{"compound": "pyrochlore calcium pyrotantalate", "system": "(111) in-plane biaxial strain of +1.5%", "experimental value": "unstrained Ca2Ta2O7 (Fd-3m): volume 12.67 Å³/atom (diffraction)", "method": "CHGNet 0.3.0 (machine-learned potential)", "cell volume per atom [Å3/atom]": 14}
{"compound": "hcp hafnium metal", "space_group": "P63/mmc, No. 194", "system": "(10-10) in-plane biaxial strain of +0.75%", "experimental value": "unstrained Hf (P63/mmc): volume 22.35 Å³/atom (diffraction)", "method": "PET-OMAD-S (machine-learned potential)", "cell volume per atom [Å3/atom]": 22}
{"compound": "AuTaO4", "space_group": "P2/c", "method": "SevenNet-0 (machine-learned potential)", "cell volume per atom [Å3/atom]": 14}
{"compound": "Mn9B2Ge4", "space_group": "I-42m", "method": "PBE", "cell volume per atom [Å3/atom]": 12}